Calculated properties

1. Zr7TiSi8 (Cm): DFT-r2SCAN mean atomic volume 17 Å^3/atom
2. C2H6N10O2 (#2): rVV10 calculated energy band gap 3.1 eV
3. CaLaNi2Si4 (#38): DFT-HSE06 calculated energy band gap 0.0 eV
4. Ca2NbO4 (#139): DFT-r2SCAN mean atomic volume 14 Å^3/atom
5. C10H8 (#14), under 1.5 GPa pressure: r²SCAN+rVV10 calculated energy band gap 3.0 eV [measured: C10H8 (P21/c) at ambient pressure: band gap 5.5 eV (upper end of the quoted range of measured gaps)]
6. Cu5RhPt2 (#156): MACE-MPA-0 (machine-learned potential) formation enthalpy 0.0 eV/atom
7. Cu3Bi3Te5Se (#8): DFT-PBEsol formation enthalpy -0.1 eV/atom
8. YGe2 (#12): optPBE-vdW calculated energy band gap 0.0 eV [measured: YGe2 (Cc (tetragonal), I41/amd): band gap 0 eV (a metal, no gap)]
9. La2Ru2Al2C (#12): HSE03 DOS within ~0.2 eV of EF 0.485 states/eV per atom
10. Sr2PtZn (#160): r²SCAN+SOC calculated energy band gap 0.0 eV
11. rock-salt YTe (Fm-3m): DFT-r2SCAN DOS within ~0.2 eV of EF 0.556 states/eV per atom, Fermi velocity averaged over the Fermi surface 8.235 10⁵ m/s
12. Cd6SnO8 (#225), under 2 GPa pressure: DFT-HSE06 calculated energy band gap 1.5 eV